Computed values

formula & symmetry & case & measured & theory & remark & result \\
\hline
Ga$_{5}$AlP$_{2}$As$_{4}$ & P3m1 & substitutional germanium impurity at the phosphorus site ($\mathrm{Ge_{P}}$) (site 2 of 2), 1 of 8 replaced & - & r2SCAN & doubtful: the moment doesn't fit the electron count, so bands are partly filled on this k-mesh & calculated widest gap near the Fermi level 1.067 eV; calculated gap between filled and empty levels 0.000 eV \\
YSO & Cmce & neutral sulfur vacancy defect ($\mathrm{Vac_{S}}$), simulation box of 36 atoms & - & HSE06 & - & calculated widest gap near the Fermi level 2.787 eV; calculated gap between filled and empty levels 2.787 eV \\
CsLiI$_{2}$ & P4/nmm & neutral iodine vacancy defect ($\mathrm{Vac_{I}}$) (6-fold site), simulation box of 64 atoms & - & DSH & - & calculated widest gap near the Fermi level 3.501 eV; calculated gap between filled and empty levels 2.075 eV; net spin moment of the cell 1 μB; largest spin moment on one atom 0.025 μB \\
BaO2 & Cmce & neutral Ba vacancy (site 2 of 2), 24-atom cell & - & r2SCAN+D3(BJ)-ATM & - & calculated widest gap near the Fermi level 3.166 eV; calculated gap between filled and empty levels 0.000 eV \\
β1-F$_{6}$K$_{2}$Th & - & rubidium incorporated on the potassium sublattice, 1-in-12 replacement & - & HSE06 & - & calculated widest gap near the Fermi level 8.897 eV; calculated gap between filled and empty levels 8.897 eV \\
Cd3Zn3Se2Te4 & P3m1 & - & - & r2SCAN & - & calculated widest gap near the Fermi level 0.696 eV; calculated gap between filled and empty levels 0.696 eV \\
Sr2ZnO2I2 & C2/m & - & - & rVV10 & - & calculated widest gap near the Fermi level 2.935 eV; calculated gap between filled and empty levels 2.935 eV \\
Ca$_{3}$SiO & Imma & - & band gap 0.87 eV (powder, diffuse reflectance) & HSE06 & - & calculated widest gap near the Fermi level 0.589 eV; calculated gap between filled and empty levels 0.589 eV \\
δ-strontium metasilicate & - & - & - & r2SCAN+rVV10 & - & calculated widest gap near the Fermi level 5.120 eV; calculated gap between filled and empty levels 5.120 eV \\
GaPb$_{11}$S$_{2}$Te$_{10}$ & P1 & - & - & HSE06 & - & calculated widest gap near the Fermi level 0.312 eV; calculated gap between filled and empty levels 0.000 eV \\
ScAl$_{2}$N$_{3}$ & Cm & - & - & HSE06 & - & calculated widest gap near the Fermi level 4.762 eV; calculated gap between filled and empty levels 4.762 eV \\
Sr3ScRhO6 & R-3c & - & - & RS-DDH & - & calculated widest gap near the Fermi level 4.730 eV; calculated gap between filled and empty levels 4.730 eV \\
sphalerite-type cadmium selenide & - & substitutional tin impurity at the selenium site ($\mathrm{Sn_{Se}}$), 1 of 16 replaced & undoped CdSe (zinc blende, F-43m): band gap 1.71 eV & HSE12s & - & calculated widest gap near the Fermi level 0.513 eV; calculated gap between filled and empty levels 0.000 eV; net spin moment of the cell 2 μB; largest spin moment on one atom 0.524 μB \\
Fr$_{3}$K$_{2}$AgSb$_{2}$ & R$\bar{3}$m & substitutional phosphorus impurity at the antimony site ($\mathrm{P_{Sb}}$), 1 of 8 replaced & - & r2SCAN & - & calculated widest gap near the Fermi level 1.123 eV; calculated gap between filled and empty levels 1.123 eV \\
MgZn$_{5}$O$_{6}$ & P$\bar{4}$m2 & - & - & DD-RSH-CAM & - & calculated widest gap near the Fermi level 4.322 eV; calculated gap between filled and empty levels 4.322 eV \\
CrVO4-type indium phosphate & Cmcm & - & band gap 4.5 eV (orthorhombic) & DD-PBE0 & - & calculated widest gap near the Fermi level 6.053 eV; calculated gap between filled and empty levels 6.053 eV \\
HfGeO4 & I41/a & Au substituting for Ge, 1 in 4 & - & WC & doubtful & calculated widest gap near the Fermi level 1.756 eV \\
Mg$_{3}$MoN$_{4}$ & C2/m & neutral magnesium vacancy defect ($\mathrm{Vac_{Mg}}$) (site 2 of 2), simulation box of 48 atoms & - & r2SCAN+D3(BJ)-ATM & doubtful: the moment doesn't fit the electron count, so bands are partly filled on this k-mesh & calculated widest gap near the Fermi level 1.899 eV; calculated gap between filled and empty levels 0.000 eV \\
Ge$_{3}$Bi$_{10}$Se$_{2}$Te$_{21}$ & P3 & distant dopant pair & - & B3LYP & doubtful & calculated widest gap near the Fermi level 0.420 eV; calculated gap between filled and empty levels 0.420 eV \\
potassium orthostannate (K$_{4}$SnO$_{4}$) & P$\bar{1}$ & substitutional strontium impurity at the potassium site ($\mathrm{Sr_{K}}$) (site 4 of 4), 1 of 16 replaced & - & EV93 & - & calculated widest gap near the Fermi level 2.740 eV; calculated gap between filled and empty levels 0.000 eV \\
Ni2SeS3 & - & neutral Ni vacancy (next to 6 S) in a sheet, 36-atom cell & - & HSEsol & - & calculated widest gap near the Fermi level 0.706 eV; calculated gap between filled and empty levels 0.706 eV \\
Cd$_{2}$ZnSe$_{3}$ & Imm2 & substitutional arsenic impurity at the selenium site ($\mathrm{As_{Se}}$) (next to 2 Cd and 2 Zn), 1 of 15 replaced & undoped Cd2ZnSe3 (alloy, P63mc): band gap 1.99 eV (295 K, photoluminescence) & LDA & - & calculated widest gap near the Fermi level 0.495 eV; calculated gap between filled and empty levels 0.000 eV \\
HfSn$_{3}$S$_{4}$Se$_{4}$ & P1 & substitutional chlorine impurity at the sulfur site ($\mathrm{Cl_{S}}$) (site 1 of 3), 1 of 12 replaced & - & SCAN+rVV10 & - & calculated widest gap near the Fermi level 0.631 eV; calculated gap between filled and empty levels 0.000 eV \\
Cu$_{2}$CdSnTe$_{4}$ & I$\bar{4}$2m & substitutional calcium impurity at the copper site ($\mathrm{Ca_{Cu}}$), 1 of 8 replaced & - & BEEF-vdW & - & calculated widest gap near the Fermi level 0.483 eV; calculated gap between filled and empty levels 0.000 eV \\
Ag3PSe4 & Pmn21 & Au substituting for Ag (site 2 of 2), 1 in 12 & - & DD-RSH-CAM & - & calculated widest gap near the Fermi level 1.758 eV; calculated gap between filled and empty levels 1.758 eV \\
silver thiophosphate (Ag$_{3}$PS$_{4}$) & Pmn2$_{1}$ & substitutional chromium impurity at the phosphorus site ($\mathrm{Cr_{P}}$), 1 of 4 replaced & undoped Ag3PS4 (Pmn21): band gap 2.43 eV (powder, diffuse reflectance) & r2SCAN+rVV10 & - & calculated widest gap near the Fermi level 0.813 eV; calculated gap between filled and empty levels 0.091 eV \\
Nb2Rh2InSb & I-42d & neutral Rh-on-Sb antisite, 24-atom cell & - & HSE06 & - & calculated widest gap near the Fermi level 0.278 eV; calculated gap between filled and empty levels 0.278 eV \\
Ba2ZnTe2F2 & P-4m2 & Ca substituting for Zn, 1 in 4 & - & HSE06 & - & calculated widest gap near the Fermi level 2.507 eV; calculated gap between filled and empty levels 2.507 eV \\
InGa$_{4}$Al$_{3}$N$_{8}$ & Cm & substitutional magnesium impurity at the aluminum site ($\mathrm{Mg_{Al}}$) (site 3 of 3), 1 of 9 replaced & - & HSE06 & - & calculated widest gap near the Fermi level 2.922 eV; calculated gap between filled and empty levels 0.000 eV \\
Cd$_{4}$HgZnTe$_{6}$ & Cm & neutral hydrogen interstitial ($\mathrm{H_{i}}$), simulation box of 36 atoms & - & PBEsol & - & calculated widest gap near the Fermi level 0.361 eV; calculated gap between filled and empty levels 0.000 eV \\
Mg$_{3}$Sn$_{2}$ZnO$_{6}$ & Pm & substitutional nitrogen impurity at the oxygen site ($\mathrm{N_{O}}$) (next to 1 Mg and 3 Sn), 1 of 24 replaced & - & HSE06+D3(BJ) & - & calculated widest gap near the Fermi level 1.590 eV; calculated gap between filled and empty levels 0.752 eV; net spin moment of the cell 1 μB; largest spin moment on one atom 0.427 μB \\
Y4Al4O11 & Pm & neutral Al vacancy (5-fold site), 38-atom cell & - & HSE06 & - & calculated widest gap near the Fermi level 2.516 eV; calculated gap between filled and empty levels 1.787 eV; net spin moment of the cell 1 μB; largest spin moment on one atom 0.036 μB \\